Computed values

xenotime TmPO4 by PBE0 -> highest Γ-point phonon frequency including LO-TO splitting 1211 cm-1
Al14Ca12O33 (I-4) by GGA-PBEsol -> lattice parameter a 11.993 Å, cell parameter along the c axis 11.892 Å
orthorhombic TaBiO4 by B3LYP -> calculated bandgap energy 4.79 eV [observed: TaBiO4 (P-1): band gap 2.77 eV (powder, UV-visible diffuse reflectance)]
Bi4GeTe7 (P-3m1) by r²SCAN, corrected for spin-orbit coupling -> E_form -0.15 eV atom⁻¹ [observed: formation enthalpy -231.7 kJ/mol (powder, 298 K, EMF of concentration cells)]
Heusler FeCo2Ge (Fm-3m) by r²SCANh -> total magnetic moment per atom 1.50 μB/atom [observed: saturation moment per atom 1.498 μB (polycrystal, saturation magnetization)]
ZnBi2B2O7 (Pba2) by LAK -> B_0 102 GPa
antifluorite Na2O by GGA-PBEsol -> volume per atom 14.1 Å³/atom [observed: volume 14.25 Å³/atom (diffraction)]
alpha-As2Te3 (C2/m) by optB86b-vdW -> volume per atom 28.6 Å³/atom [observed: volume 28.47 Å³/atom (diffraction)]
skutterudite CoSb3 by LDA -> B_0 103 GPa [observed: bulk modulus 81 GPa (skutterudite)]
perovskite KCuF3 (I4/mcm) by PBE+D3 (remark: without LO-TO splitting) -> highest phonon wavenumber at q = 0 (without LO–TO splitting) 459 cm-1
V6BaO11 (P63/mmc) by HSEsol -> volume per atom 10.6 Å³/atom
rock-salt AgBr (Fm-3m) by PET-OMAD, Reuss's bound at 300 K, on a structure that the potential relaxed and DFT didn't -> B_0 44 GPa [observed: bulk modulus 40.7 GPa (298 K, adiabatic)]